formula  symmetry  system  measured  functional  remark  result
RaMnSeO6  P312, trigonal  P = 6 GPa  -  HSE  -  lattice constant a 4.876 Å; c-axis lattice parameter 5.837 Å; ρ 6.300 g/cm3; average nearest-neighbor distance 1.891 Å; avg. NN distance at the Se site (6 neighbors) 1.782 Å
C5H3ClN2O2  P1, triclinic  -  a = 3.76, b = 5.864, c = 7.019 Å (single crystal, 100 K, single-crystal X-ray diffraction, on the paper's own axes)  r2SCAN+D3(BJ)  doubtful: two programs disagree under rVV10  lattice constant a 3.710 Å
In3Ga2AlP6  Pm, monoclinic  -  -  r²SCAN  -  lattice constant a 5.685 Å; b lattice parameter 4.005 Å; c-axis lattice parameter 12.05 Å; ρ 4.216 g/cm3; average nearest-neighbor distance 2.408 Å; lattice angle β of the conventional cell 90.03 degrees
CF2OS  P21/c, monoclinic  -2.25% biaxial strain parallel to (010)  -  HSE06+D3  -  lattice constant a 5.677 Å; b lattice parameter 9.445 Å; c-axis lattice parameter 6.545 Å; ρ 2.061 g/cm3; average nearest-neighbor distance 1.381 Å; shortest C–X distance (X in the first shell) 1.188 Å
WGe2  I4/mmm, tetragonal  +1.2% biaxial strain parallel to (110)  WGe2 (MoSi2 type, I4/mmm): a = 3.337, c = 8.276 Å (W-rich limit of homogeneity range, quenched from 77 kbar synthesis, X-ray powder diffraction); unstrained WGe2 (MoSi2 type, I4/mmm): density = 12.1 g/cm³ (X-ray density, Ge-rich limit of homogeneity range, X-ray powder diffraction)  r²SCAN  -  lattice constant a 3.336 Å; c-axis lattice parameter 8.279 Å; ρ 11.86 g/cm3; average nearest-neighbor distance 2.683 Å; shortest Ge–X distance (X in the first shell) 2.677 Å; longest Ge bond length in the first coordination shell 2.801 Å
Ge2H6O2S  Cmcm  -  -  HSE06+D3  -  lattice constant a 7.820 Å; b lattice parameter 9.502 Å; c-axis lattice parameter 8.532 Å; ρ 2.256 g/cm3; average nearest-neighbor distance 1.499 Å; shortest Ge–X distance (X in the first shell) 1.515 Å
ordered Ta0.5Nb0.5NiSi  Pmn21, orthorhombic  P = 8 GPa  -  r²SCAN  -  lattice constant a 3.632 Å; b lattice parameter 6.128 Å; c-axis lattice parameter 6.951 Å; ρ 9.606 g/cm3; average nearest-neighbor distance 2.371 Å; shortest Si–X distance (X in the first shell) 2.254 Å
chalcopyrite CuAlS2  I-42d, tetragonal  -  a = 5.323, c = 10.44 Å (chalcopyrite, 298 K), density = 3.47 g/cm³ (chalcopyrite)  GGA-PBEsol  -  lattice constant a 5.269 Å; c-axis lattice parameter 10.48 Å; ρ 3.530 g/cm3; average nearest-neighbor distance 2.274 Å
Co4Ni4N  I4/mmm, tetragonal  uniaxial [001] strain of +2.4%  -  GGA-PBEsol  -  lattice constant a 4.953 Å; c-axis lattice parameter 7.369 Å; ρ 8.902 g/cm3; average nearest-neighbor distance 1.988 Å; shortest Ni–X distance (X in the first shell) 1.892 Å; longest Ni bond length in the first coordination shell 2.543 Å
Mg3BN3  P4/mmm, tetragonal  -  Mg3BN3 (tetragonal, high-pressure phase): density = 2.75 g/cm³  HSE  -  lattice constant a 3.076 Å; c-axis lattice parameter 7.859 Å; ρ 2.808 g/cm3; average nearest-neighbor distance 1.747 Å; shortest N–X distance (X in the first shell) 1.338 Å; longest N bond length in the first coordination shell 2.175 Å
Pt10SnPb  Pmmm  -  -  r²SCAN  -  lattice constant a 3.977 Å; b lattice parameter 4.069 Å; c-axis lattice parameter 12.04 Å; ρ 19.40 g/cm3; average nearest-neighbor distance 2.803 Å
Ti4WC4N  R-3m, rhombohedral  -  -  r²SCAN  -  lattice constant a 3.047 Å; c-axis lattice parameter 37.42 Å; ρ 7.243 g/cm3; average nearest-neighbor distance 2.151 Å
Zr2CuAsP  P3m1  at 2.5 GPa  -  r²SCAN  -  lattice constant a 3.830 Å; c-axis lattice parameter 13.37 Å; ρ 6.881 g/cm3; average nearest-neighbor distance 2.482 Å; shortest Cu–X distance (X in the first shell) 2.212 Å; longest Cu bond length in the first coordination shell 2.217 Å
CH3F2NOS  P-1, triclinic  -1% biaxial strain parallel to (100)  CH3F2NOS (P-1): a = 5.22, b = 6.383, c = 7.041 Å (single crystal, 140 K, single-crystal X-ray diffraction, on the paper's own axes)  HSE06+D3  -  lattice constant a 5.197 Å; b lattice parameter 6.177 Å; c-axis lattice parameter 6.936 Å; ρ 1.871 g/cm3; average nearest-neighbor distance 1.302 Å; shortest N–X distance (X in the first shell) 1.446 Å
alpha-quartz GeO2  -  -  a = 4.98 Å (quartz), density = 4.23 g/cm³ (hexagonal, 298 K)  r²SCAN  -  lattice constant a 4.989 Å; c-axis lattice parameter 5.681 Å; ρ 4.256 g/cm3; average nearest-neighbor distance 1.746 Å
Pt6Cu8SnPb  P-1, triclinic  -1.5% biaxial strain parallel to (001)  -  r²SCAN  -  lattice constant a 4.609 Å; b lattice parameter 7.082 Å; c-axis lattice parameter 7.384 Å; ρ 14.70 g/cm3; average nearest-neighbor distance 2.606 Å; shortest Pt–X distance (X in the first shell) 2.550 Å
PtSCl2  P-1, triclinic  -  -  r2SCAN+rVV10  -  lattice constant a 4.012 Å; b lattice parameter 6.514 Å; c-axis lattice parameter 7.492 Å; ρ 5.454 g/cm3; average nearest-neighbor distance 2.196 Å; shortest Cl–X distance (X in the first shell) 2.078 Å
ordered HfMo0.5W0.5O5  Pm, monoclinic  +1% biaxial strain parallel to (001)  -  r²SCAN  -  lattice constant a 6.497 Å; b lattice parameter 3.801 Å; c-axis lattice parameter 7.383 Å; ρ 7.258 g/cm3; average nearest-neighbor distance 1.886 Å; shortest O–X distance (X in the first shell) 1.704 Å
VPd4Au3  Fmmm  -1% biaxial strain in the (001) plane  -  r²SCAN  -  lattice constant a 5.630 Å; b lattice parameter 5.636 Å; c-axis lattice parameter 15.83 Å; ρ 14.11 g/cm3; average nearest-neighbor distance 2.761 Å; shortest V–X distance (X in the first shell) 2.743 Å
O  P42/mnm  -  O2 (solid): density = 1.542 g/cm³ (4.2 K)  r2SCAN+D3(BJ)  -  lattice constant a 4.561 Å; ρ 1.481 g/cm3; average nearest-neighbor distance 1.206 Å
Sc3SiS2  Immm, orthorhombic  +0.5% biaxial strain parallel to (001)  -  r²SCAN  -  lattice constant a 3.758 Å; b lattice parameter 5.327 Å; c-axis lattice parameter 11.29 Å; ρ 3.337 g/cm3; average nearest-neighbor distance 2.654 Å; shortest S–X distance (X in the first shell) 2.664 Å
Ta2IrNi8  C2/m, monoclinic  +0.75% biaxial strain parallel to (001)  -  r²SCAN  -  lattice constant a 13.32 Å; b lattice parameter 3.664 Å; c-axis lattice parameter 5.617 Å; ρ 12.77 g/cm3; average nearest-neighbor distance 2.491 Å; shortest Ni–X distance (X in the first shell) 2.456 Å
Y3BiO7  Cmcm  -  -  r²SCAN  -  lattice constant a 7.524 Å; b lattice parameter 10.65 Å; c-axis lattice parameter 7.611 Å; ρ 6.403 g/cm3; average nearest-neighbor distance 2.163 Å
Eu2O2Se  P-3m1, trigonal  uniaxial [11-20] strain of +1.5%  unstrained Eu2O2Se (P-3m1): a = 3.902 Å (single crystal, 100 K, single-crystal X-ray diffraction)  GGA-PBEsol  -  lattice constant a 3.865 Å; c-axis lattice parameter 6.915 Å; ρ 7.618 g/cm3; average nearest-neighbor distance 2.442 Å; shortest Se–X distance (X in the first shell) 3.006 Å; longest Se bond length in the first coordination shell 3.026 Å